Computed values

Within r²SCAN+rVV10, KCoO2 (space group P4/nmm) is found to have a volume of 14 Å³/atom. Measurements on it find a volume of 14.36 Å³/atom (diffraction).
Ag4 Mg1 Sn1 Te4 (space group Cm) was studied in HSEsol, where its volume equals 26 Å³/atom.
Within r2SCAN, Ni9 Si2 Ti1 (space group P4/mmm) is found to have a volume of 11 Å³/atom.
K2LiVO4 (space group C2) was studied in PBE, where its volume equals 22 Å³/atom. When K2LiVO4 (C2/m) is measured, the volume is 15.24 Å³/atom (diffraction).